{"formula": "tetragonal Ba₃Nb₅O₁₅", "sg": "P4/mbm", "xc": "r2SCAN", "computed band gap [eV]": 0.00}
{"formula": "orthorhombic Na₂SO₄", "sg": "Pnma", "xc": "DD-r2SCANH", "computed band gap [eV]": 10.33}
{"formula": "tetragonal CuGa₂AsTe₂", "sg": "I4̄m2", "xc": "HSE06", "computed band gap [eV]": 0.93}
{"formula": "orthorhombic Nb₃B₃C", "sg": "Cmcm", "xc": "r2SCAN+rVV10", "computed band gap [eV]": 0.00}
{"formula": "hexagonal InTa₇O₁₉", "sg": "P6̄c2", "xc": "DD-r2SCANH with spin-orbit coupling", "computed band gap [eV]": 4.22}
{"formula": "chalcopyrite AgAlSe₂", "xc": "DD-r2SCANH with spin-orbit coupling", "computed band gap [eV]": 2.72, "measured": "band gap = 2.5 eV"}
{"formula": "tetragonal AgZn₂AlS₄", "sg": "I4̄2m", "xc": "HSE06", "computed band gap [eV]": 3.04}
{"formula": "hexagonal Hf₄CdC₃", "sg": "P6₃/mmc", "xc": "r2SCAN", "computed band gap [eV]": 0.00}
{"formula": "cubic perovskite AgMgF3", "sg": "Pm-3m", "xc": "HSE06", "computed band gap [eV]": 4.24}
{"formula": "monoclinic YTa₃O₉", "sg": "P2₁/m", "xc": "G0W0 with spin-orbit coupling", "computed band gap [eV]": 4.32}
{"formula": "hexagonal LuGaO₃", "sg": "P6₃cm", "xc": "HSE06", "computed band gap [eV]": 4.66}
{"formula": "cubic Ho₃Au₃Sb₄", "sg": "I4̄3d", "xc": "r2SCAN", "remark": "4f levels left out", "computed band gap [eV]": 0.78}
{"formula": "monoclinic Cd₂Si₂As₃P", "sg": "C2", "xc": "DD-r2SCANH with spin-orbit coupling", "computed band gap [eV]": 1.78}
{"formula": "LT-TiPtGe", "xc": "evGW0", "computed band gap [eV]": 1.23}
{"formula": "Nd2CF2", "sg": "P-3m1", "xc": "HSE06", "remark": "4f levels left out", "computed band gap [eV]": 1.58}
{"formula": "trigonal TaVGeC", "sg": "P3̄m1", "xc": "r2SCAN", "computed band gap [eV]": 0.00}
{"formula": "orthorhombic Mg₂CdS₃", "sg": "Cmc2₁", "xc": "G0W0 with spin-orbit coupling", "computed band gap [eV]": 4.43}
{"formula": "orthorhombic Au₃AsTe₄", "sg": "Pmn2₁", "xc": "r2SCAN+rVV10", "remark": "without spin-orbit coupling", "computed band gap [eV]": 0.00}
{"formula": "BeCdGe2P4", "sg": "I-4", "xc": "HSE06", "computed band gap [eV]": 1.72}
{"formula": "Cu2CdSnSe3S", "sg": "Cm", "xc": "HSE06", "computed band gap [eV]": 0.76}
{"formula": "rhombohedral Ba₂CdTeO₆", "sg": "R3̄", "xc": "HSE06", "computed band gap [eV]": 2.92, "measured": "Ba2CdTeO6 (I4/m): band gap = 3.3 eV (powder, diffuse reflectance)"}
{"formula": "cubic Na₃LaO₃", "sg": "Pm3̄m", "xc": "r2SCANh", "computed band gap [eV]": 2.08}
{"formula": "orthorhombic Y₂Ti₃O₉", "sg": "Pnma", "xc": "DD-r2SCANH with spin-orbit coupling", "computed band gap [eV]": 4.28}
{"formula": "Sr6CdZr(BO3)6", "sg": "R-3", "xc": "DD-RSH-CAM with spin-orbit coupling", "computed band gap [eV]": 7.96}